Simulation summary

calcite-type VBO3, on the r2SCAN+U structure by CAM-B3LYP -> calculated VBM–CBM gap 6.5 eV
wurtz-stannite Cu2CdSiS4 by optB86b-vdW -> calculated VBM–CBM gap 1.0 eV [expt.: band gap 2.45 eV (wurtz-stannite, 300 K, indirect)]
ZnIn2Te4 (I-4) by PBEsol -> calculated VBM–CBM gap 0.9 eV [expt.: band gap 1.4 eV (indirect, photoconductivity)]
LiYF4 (I41/a), on the r2SCAN structure by DD-RSH-CAM with spin-orbit coupling -> calculated VBM–CBM gap 14.2 eV [expt.: band gap 10.0 eV (scheelite)]
RbBa2P5O15 (Pc), on the r2SCAN structure by PBEsol-1/2 -> calculated VBM–CBM gap 7.8 eV
LiV3O8 (P21/m) by PBE+U -> calculated VBM–CBM gap 1.8 eV
monticellite (CaMgSiO4) (Pnma) by HSE06+D3 -> calculated VBM–CBM gap 6.7 eV
CoP3 (Im-3) by HSE06+D3 -> calculated VBM–CBM gap 0.0 eV [expt.: optical gap 0.45 eV (at an unstated temperature)]